Simulation summary

* TiTa2W3 (space group P4/mmm): PET-MAD-S 1.6 (machine-learned potential) c44 51.66 GPa, ν_VRH 0.390, polycrystalline P-wave velocity 3.998 km s⁻¹, transverse acoustic velocity vT in polycrystalline form 1.695 km s⁻¹, Debye characteristic temperature from elastic data 223.6 K
* orthorhombic InSc₂Mg (space group No. 63): WC DOS within ~0.2 eV of EF 0.813 states/eV per atom
* rhombohedral ordered In₀.₂Ga₀.₂Al₀.₆P (space group No. 160): GGA-PBEsol volume per atom 21.3 Å³/atom
* orthorhombic Mg₂CdSe₂Te (space group No. 36): GGA-PBEsol total (electronic + ionic) dielectric constant 8.6
* rhombohedral Sc₃S₂ (space group No. 166), +2.4% axial strain in the [0001] direction: LDA volume per atom 18.5 Å³/atom
* orthorhombic Sn₈AgNi (space group No. 21): HSE ΔEf 0.02 eV atom⁻¹
* ReB2-type RuB2 (space group P63/mmc), +1% uniaxial strain along [0001]: GGA-PBEsol volume per atom 8.8 Å³/atom; vs experimental value: unstrained RuB2 (Pmmn): volume 8.97 Å³/atom (diffraction)
* 2H-tin(IV) sulfide: rev-vdW-DF2 lowest zone-centre optic mode frequency (negative when imaginary) 194.2 cm⁻¹, mean κ_lat (T = 300 K) 9.310 W/mK, phonon thermal conductivity κph in the plane normal to c at 300 K 12.82 W/mK, mean κ_lat of the monoisotopic crystal at T = 300 K 9.493 W/mK; vs experimental value: SnS2 (P-3m1): thermal conductivity 3.45 W/(m K) (nanostructure, 16 nm, in the basal plane, 295 K, microfabricated thermoelectric measurement platform)
* orthorhombic La₃PAs₂ (space group No. 71): MS1 volume per atom 29.0 Å³/atom
* trigonal CoFe₂ (space group No. 164), (0001)-plane biaxial strain: -1.5%: HSE magnetic moment per atom 2.50 μB/atom
* orthorhombic AuAgY₂Te (space group No. 38): AM05 DOS within ~0.4 eV of EF 0.868 states/eV per atom
* monoclinic ordered Zr₀.₇₅Ti₀.₂₅Si (space group No. 6): MACE-MPA-0 (machine-learned potential) volume per atom 17.0 Å³/atom
* hexagonal IrGe (space group No. 194): HSE DOS within ~0.2 eV of EF 0.279 states/eV per atom, Fermi velocity averaged over the Fermi surface 10.77 10⁵ m/s
* trigonal In₃AgLa₂ (space group No. 156), at 3 gigapascals: WC DOS within ~0.2 eV of EF 0.246 states/eV per atom
* trigonal AlGaBAs₃ (space group No. 156): GGA-PBEsol ΔEf -0.06 eV atom⁻¹
* tetragonal CoFe₇N₂ (space group No. 139): PET-OMat-S (machine-learned potential) Voigt–Reuss–Hill shear modulus 51.10 GPa, Young's modulus (Voigt–Reuss–Hill average) 136.8 GPa, c11 196.9 GPa, c12 121.0 GPa, c13 98.16 GPa, c33 247.3 GPa
* orthorhombic PbSi₄C₅ (space group No. 44): GFN1-xTB (tight binding) (remark: doubtful) hole effective mass (harmonic mean over directions) 1.272 m_e
* tetragonal ZnCuPtSc (space group No. 119), in the unit cell of ScPtPdZn: GGA-PBEsol (remark: without LO-TO splitting) highest optical phonon frequency at Γ 259 cm⁻¹
* Sc6Co3IrSn2 (space group I4mm): GGA-PBEsol theoretical density 6.961 g/cm^3, average nearest-neighbor distance 2.747 Å, cell length a 4.368 Å, cell parameter along the c axis 21.91 Å, mean Ir–neighbor distance (13 nearest neighbors) 2.870 Å, mean Co–neighbor distance (13 nearest neighbors) 2.853 Å
* rhombohedral ordered In₀.₇₅Ga₀.₂₅P₀.₅Sb₀.₅ (space group No. 160): HSE (remark: without LO-TO splitting) highest optical phonon frequency at Γ 346 cm⁻¹
* cubic copper(I) nitride (Cu₃N) (space group No. 221): SOGGA11 volume per atom 14.2 Å³/atom; vs experimental value: volume 13.87 Å³/atom (diffraction)
* Ba2LaAsO6 (space group Fm-3m): GGA-PBEsol average electron effective mass 0.52 m_e
* Y2SH4 (space group R-3m): MACE-MPA-0 (machine-learned potential) volume per atom 11.9 Å³/atom
* monoclinic H₂CdO₂, (001)-plane biaxial strain: +2%: GGA-PBEsol lowest zone-centre optic mode frequency (negative when imaginary) 71.66 cm⁻¹, relative permittivity εr (electronic contribution, averaged over directions) 3.633, long-wavelength refractive index n∞ averaged over polarisation directions 1.906; vs experimental value: unstrained H2CdO2 (P-3m1): refractive index 1.7 (at 589 nm, least principal value)
* trigonal InBNP (space group No. 156), at 7.5 gigapascals: MS1 computed minimum vertical band gap 0.246 eV
* WNi3Cu2 (space group P4/mmm): GGA-PBEsol c33 237.6 GPa, c44 149.5 GPa, intraband plasma frequency ωp (isotropic average) 4.897 eV, Drude plasma frequency for light polarized in the basal plane 5.057 eV, Drude plasma energy ħω_p along the c axis 4.562 eV, direction-averaged ρλ 8.691 10⁻¹⁶ Ω m²
* tetragonal Ti₂ZrScAs₂ (space group No. 107): GGA-PBEsol (remark: without LO-TO splitting) highest optical phonon frequency at Γ 338 cm⁻¹
* IrPtSi2 (space group Pmc21): PET-OMat-S (machine-learned potential) bulk elastic modulus 196 GPa
* monoclinic Al₂NP (space group No. 8): GGA-PBEsol lowest zone-centre optic mode frequency (negative when imaginary) 116.5 cm⁻¹
* rhombohedral AuLi₃Se₂ (space group No. 167): r²SCAN theoretical density 5.300 g/cm^3, average nearest-neighbor distance 2.547 Å, cell length a 7.013 Å, cell parameter along the c axis 16.58 Å, average distance from the Li site to its 6 nearest neighbors 2.745 Å
* tetragonal dimanganese phosphide (Mn₂P) (space group No. 129): r²SCAN (remark: not the ground state; doubtful) volume per atom 12.3 Å³/atom; vs experimental value: Mn2P (P-62m): volume 12.26 Å³/atom (diffraction)
* AlSe (space group P63/mmc): PET-OMAD-S (machine-learned potential) (remark: doubtful: it includes the strain energy of another functional's geometry) relative energy E_rel (reference: R3m structure) 233.8 meV atom⁻¹